| compound | symmetry | case | functional | atomic volume [Å^3/atom] | experiment |
|---|---|---|---|---|---|
| tetragonal PtCoY2B | No. 123 | -1.5% (110) biaxial strain | r²SCAN | 18.1 | - |
| orthorhombic platinum monosilicide | No. 62 | - | LDA | 14.7 | volume 14.79 Å³/atom (diffraction) |
| PdAg | Fddd | - | PET-MAD-S 1.6 (machine-learned potential) | 16.0 | - |
| orthorhombic AlZn2Au3 | No. 65 | at 7.5 GPa | r2SCAN+SOC | 14.9 | - |
| monoclinic Ga3Cd3Sb3SeS2 | No. 8 | - | r²SCAN | 27.7 | - |
| tetragonal LiAuZr | No. 107 | - | MS-B86bl | 17.7 | - |
| BaIBr | Pnma | - | PET-OMat-S (machine-learned potential) | 38.9 | - |
| tetragonal Ni2RuMo | No. 139 | - | GGA-PBEsol | 12.3 | - |
| trigonal Mo4NbTa | No. 164 | - | HSE | 16.1 | - |
| monoclinic SnSi4 | No. 12 | - | PET-OMAD-S (machine-learned potential) | 22.5 | - |
| rhombohedral HgSr2O3 | No. 166 | - | r²SCAN | 19.1 | - |
| Ni4AgSb | C2/m | - | GGA-PBEsol | 12.8 | - |
| orthorhombic Cu2Ca3 | No. 71 | - | r²SCAN | 27.3 | - |
| orthorhombic Hg3S2Te | No. 44 | - | GGA-PBEsol | 28.1 | - |
| tetragonal In2SbS | No. 123 | - | GGA-PBEsol | 24.7 | - |
| Ta2WCo | Fm-3m | - | r²SCAN | 15.8 | - |
| rhombohedral Pb3ZnTe4 | No. 160 | - | GGA-PBEsol | 39.3 | - |
| 1T-vanadium(IV) sulfide | No. 164 | uniaxial strain ∥ [11-20]: -1.2% | rVV10 | 17.6 | - |
| LiCuC2 | P4/mmm | - | SevenNet-l3i5 (machine-learned potential) | 13.5 | - |
| rhombohedral LaAlO3 | R-3c | +2% uniaxial strain along [11-20] | GGA-PBEsol | 10.9 | unstrained LaAlO3 (R-3c): volume 11.05 Å³/atom (diffraction) |
| B2 IrAl | Pm-3m | - | M06-SX | 13.3 | - |
| SrCaNBr | R-3m | - | PET-MAD-S 1.6+D3(BJ) (machine-learned potential) | 22.0 | - |
| rock-salt indium monoarsenide | - | +2% (001) biaxial strain | HISS | 23.2 | unstrained InAs (F-43m): volume 27.79 Å³/atom (diffraction) |
| LiNbO3-type ZnSnO3 | R3c | +2% biaxial strain in the (11-20) plane | r²SCAN | 11.5 | - |
| TiPdAu | I4mm | -1.5% biaxial strain in the (110) plane | PET-OMAD-S (machine-learned potential) | 15.3 | - |
| cubic ZnBe3Se4 | No. 215 | at 7.5 GPa | r²SCAN | 17.0 | - |
| rhombohedral Ga5P4Sb | No. 160 | at 1.5 GPa | GFN1-xTB (tight binding) | 23.2 | - |
| L12 Pt3Ga | Pm-3m | - | LAK | 15.5 | Pt3Ga (P4/mbm): volume 14.76 Å³/atom (diffraction) |
| hexagonal Ni2La2GeSi | No. 187 | - | r²SCAN | 20.9 | - |
| cubic VGaBa2O6 | No. 225 | - | PET-OMAD-S (machine-learned potential) | 12.2 | - |
| rhombohedral TaLaCa2O6 | No. 148 | -1.6% (0001) biaxial strain | MACE-MPA-0 (machine-learned potential) | 14.5 | - |
| monoclinic AlLaS2 | No. 11 | - | PET-MAD-S 1.6+D3(BJ) (machine-learned potential) | 21.3 | - |